Simulation summary

Ga3NAs2 (Imm2) by r2SCAN → density of states within about 0.2 eV of the Fermi level 0.013 states/eV per atom
Ce-Ir compound CeIr5 (P6/mmm), at 5 gigapascals by PBEsol → density of states within about 0.2 eV of the Fermi level 1.195 states/eV per atom
SrIr2 (Fd-3m) by LDA → density of states within about 0.2 eV of the Fermi level 1.096 states/eV per atom
tungsten rhenium telluride (WReTe4) (P-6m2), at 6 gigapascals by r²SCAN+rVV10 → density of states within about 0.2 eV of the Fermi level 0.537 states/eV per atom
C1 N2 V1 W2 (P3m1) by rSCAN → density of states within about 0.2 eV of the Fermi level 0.330 states/eV per atom
titanium (Ti) (Im-3m) by PBE → density of states within about 0.2 eV of the Fermi level 2.321 states/eV per atom, mean Fermi velocity 2.957 10⁵ m/s
ordered NbAs0.25P0.75 (Pmm2) by PBE (remark: doubtful) → density of states within about 0.2 eV of the Fermi level 0.131 states/eV per atom
iron nickel boride (FeNiB2) (Pmc21) by revPBE (remark: doubtful) → density of states within about 0.2 eV of the Fermi level 0.219 states/eV per atom
A15 Cr3Ir, +1.6% axial strain in the [110] direction by LDA → density of states within about 0.2 eV of the Fermi level 1.500 states/eV per atom
NiAs-type iron(II) oxide by PBEsol → density of states within about 0.2 eV of the Fermi level 0.810 states/eV per atom, mean Fermi velocity 1.804 10⁵ m/s, largest spin moment on one atom 3.301 μB; vs measured: FeO (Fm-3m): ordered moment = 4.03 μB (for Fe, for the composition Fe₀.₉₉O, at 8 K, by neutron diffraction, on a powder)
ordered Hf0.5Zr0.5N (P4/mmm) by RPBE → density of states within about 0.2 eV of the Fermi level 0.327 states/eV per atom, mean Fermi velocity 9.634 10⁵ m/s
O1 Sb1 (Pm-3m) by r2SCAN → density of states within about 0.2 eV of the Fermi level 0.215 states/eV per atom
cobalt nickel silicide (CoNi2Si6) (I4/mmm) by PBE → density of states within about 0.2 eV of the Fermi level 0.164 states/eV per atom
ordered CaCd3Si0.5Ge0.5 (P4mm), -2.4% axial strain in the [001] direction by PBEsol → density of states within about 0.2 eV of the Fermi level 0.328 states/eV per atom, uniaxial stress, positive in tension -1.912 GPa
C1 Mo2 P3 Ru2 (P3m1), ε_biax = +1.5% in the (0001) plane by PBE → density of states within about 0.2 eV of the Fermi level 0.637 states/eV per atom, energy relative to the unstrained cell 6.003 meV/atom, mean in-plane stress, positive in tension 4.916 GPa
InNaO (P4/mmm) by PBE → density of states within about 0.2 eV of the Fermi level 0.218 states/eV per atom